{"compound": "La2ZnPdO6", "space_group": "R-3", "method": "DFT-r2SCAN", "mean electron mass [m_e]": 1.42}
{"compound": "monoclinic Ti2WMoC4", "space_group": "P2/m, No. 10", "method": "DFT-r2SCAN", "volume [Å³/atom]": 10}
{"compound": "tetragonal LaZn4", "space_group": "I4/mmm, No. 139", "method": "DFT-PBEsol", "resistivity times mean free path, ρλ (along c) [10⁻¹⁶ Ω m²]": 12.16}
{"compound": "tetragonal W3Rh2Pt", "space_group": "P4/mmm, No. 123", "method": "DFT-PBEsol", "energy of formation [eV/atom]": -0.2}
{"compound": "tetragonal Fe3N2", "space_group": "I4/mmm, No. 139", "system": "ε_[100] = +1.5%, uniaxial", "method": "PBEsol+SOC", "remark": "not the ground state", "density of states within about 0.4 eV of the Fermi level [states/eV per atom]": 1.171, "largest spin moment on one atom [μB]": 2.548, "largest orbital moment on one atom, in size [μB]": 0.067}
{"compound": "orthorhombic Y2AgHgGa4Al2", "space_group": "C222, No. 21", "method": "PET-OMat-S (machine-learned potential)", "energy of formation [eV/atom]": -0.4}
{"compound": "Eu2BiSb2", "space_group": "Immm", "method": "MACE-MPA-0 (machine-learned potential)", "remark": "without LO-TO splitting", "top optical phonon [cm-1]": 120}
{"compound": "trigonal Sn3GeS2Se6", "space_group": "P3m1, No. 156", "system": "+1.6% (0001) biaxial strain, out-of-plane dimension fixed", "method": "rVV10", "energy relative to the unstrained cell [meV/atom]": 5.000, "mean in-plane stress, positive in tension [GPa]": 1.855}
{"compound": "cubic WV", "space_group": "Fd-3m, No. 227", "method": "DFT-HSE06", "density of states within about 0.2 eV of the Fermi level [states/eV per atom]": 0.782}
{"compound": "hexagonal GaAl2N3", "space_group": "P63mc, No. 186", "system": "8 GPa", "method": "HSE06+BSE", "refractive index at 589 nm with excitons": 2.238, "expt.": "GaAl2N3 (alloy, P63mc): refractive index 2.174 (film, in the basal plane, prism coupling at 632.8 nm)"}
{"compound": "BeCuGaS3", "space_group": "Cm", "method": "DFT-PBEsol", "bulk modulus [GPa]": 91}
{"compound": "tetragonal TiAlC2", "space_group": "P4/mmm, No. 123", "method": "DFT (LDA)", "density of states within about 0.2 eV of the Fermi level [states/eV per atom]": 0.514, "mean Fermi velocity [10⁵ m/s]": 4.305}